According to r2SCAN meta-GGA, benitoite-type KMgP3O9 has a magnitude of the Mg quadrupole coupling constant of 0.934 MHz, a highest Mg NQR frequency of 0.280 MHz, a principal component of the electric field gradient at the phosphorus site of -7.73 ×10²¹ V/m² and an asymmetry parameter of the electric field gradient at P of 0.90. According to r2SCAN meta-GGA, AuInGeSe3 (Cmcm, no. 63) has a magnitude of the Ge quadrupole coupling constant of 51.3 MHz and a highest Ge NQR frequency of 8.47 MHz. According to r2SCAN+rVV10, InSCl (P21/c) has a magnitude of the S quadrupole coupling constant of 9.99 MHz, a highest S NQR frequency of 5.18 MHz, a principal component of the electric field gradient at the chlorine site of -3.56 ×10²¹ V/m², an asymmetry parameter of the electric field gradient at Cl of 0.94, a magnitude of the Cl quadrupole coupling constant of 7.03 MHz and a highest Cl NQR frequency of 4.00 MHz. According to r2SCAN meta-GGA, CrMnP2 (Pmn21, no. 31) has a magnitude of the Mn quadrupole coupling constant of 21.6 MHz and a highest Mn NQR frequency of 5.78 MHz. At the r2SCAN meta-GGA level, MgSO4 (Cmcm) shows a magnitude of the S quadrupole coupling constant of 1.54 MHz and a highest S NQR frequency of 0.848 MHz. Experimentally, it has a quadrupole coupling of 2.14 MHz (for S, for ³³S, by solid-state NMR). According to r2SCAN meta-GGA, Ti4SbAsN2 (P-6m2) has a magnitude of the As quadrupole coupling constant of 71.7 MHz, a highest As NQR frequency of 35.9 MHz, a principal component of the electric field gradient at the nitrogen site of -0.40 ×10²¹ V/m², an asymmetry parameter of the electric field gradient at N of 0.00, a magnitude of the N quadrupole coupling constant of 0.198 MHz and a highest N NQR frequency of 0.148 MHz. According to r2SCAN meta-GGA, SrAuZn2Si (I4mm, no. 107) has a magnitude of the Zn quadrupole coupling constant of 7.32 MHz, a highest Zn NQR frequency of 2.20 MHz, a principal component of the electric field gradient at the silicon site of 1.85 ×10²¹ V/m² and an asymmetry parameter of the electric field gradient at Si of 0.00. According to r2SCAN meta-GGA, Mg2GeS4 (I-42m, no. 121) has a magnitude of the Ge quadrupole coupling constant of 6.81 MHz, a highest Ge NQR frequency of 1.14 MHz, a principal component of the electric field gradient at the sulfur site of 14.1 ×10²¹ V/m², an asymmetry parameter of the electric field gradient at S of 0.36, a magnitude of the S quadrupole coupling constant of 23.6 MHz and a highest S NQR frequency of 12.1 MHz. At the r2SCAN+rVV10 level, Cs2CaCl4 (I4/mmm) shows a magnitude of the Ca quadrupole coupling constant of 0.376 MHz and a highest Ca NQR frequency of 0.081 MHz. According to r2SCAN+U+rVV10, K2MnSnI6 (R-3, no. 148) has a magnitude of the I quadrupole coupling constant of 534 MHz and a highest I NQR frequency of 159 MHz. According to r2SCAN meta-GGA, TiNbCAs (P-6m2, no. 187) has a magnitude of the Nb quadrupole coupling constant of 0.439 MHz, a highest Nb NQR frequency of 0.073 MHz, a principal component of the electric field gradient at the carbon site of 0.17 ×10²¹ V/m² and an asymmetry parameter of the electric field gradient at C of 0.00. According to r2SCAN meta-GGA, rubidium 2-thiobarbiturate (C2/m, no. 12) has a magnitude of the O quadrupole coupling constant of 7.48 MHz, a highest O NQR frequency of 2.00 MHz, a principal component of the electric field gradient at the nitrogen site of -5.44 ×10²¹ V/m², an asymmetry parameter of the electric field gradient at N of 0.62, a magnitude of the N quadrupole coupling constant of 2.69 MHz and a highest N NQR frequency of 2.43 MHz. According to r2SCAN meta-GGA, MgCu2Si2 (I4/mmm, no. 139) has a magnitude of the Cu quadrupole coupling constant of 1.27 MHz, a highest Cu NQR frequency of 0.637 MHz, a principal component of the electric field gradient at the silicon site of -1.55 ×10²¹ V/m² and an asymmetry parameter of the electric field gradient at Si of 0.00. At the r2SCAN meta-GGA level, 2H-NaTaS2 shows a magnitude of the Ta quadrupole coupling constant of 590 MHz, a highest Ta NQR frequency of 126 MHz, a principal component of the electric field gradient at the sulfur site of -1.07 ×10²¹ V/m², an asymmetry parameter of the electric field gradient at S of 0.00, a magnitude of the S quadrupole coupling constant of 1.80 MHz and a highest S NQR frequency of 0.899 MHz. According to r2SCAN meta-GGA, NaCuSe3 (C2/c, no. 15) has a magnitude of the Cu quadrupole coupling constant of 23.8 MHz and a highest Cu NQR frequency of 12.1 MHz. According to r2SCAN+U, SrLaCuAlO5 (Pbcm, no. 57) has a magnitude of the La quadrupole coupling constant of 106 MHz, a highest La NQR frequency of 22.7 MHz, a principal component of the electric field gradient at the copper site of -9.58 ×10²¹ V/m², an asymmetry parameter of the electric field gradient at Cu of 0.05, a magnitude of the Cu quadrupole coupling constant of 51.0 MHz and a highest Cu NQR frequency of 25.5 MHz.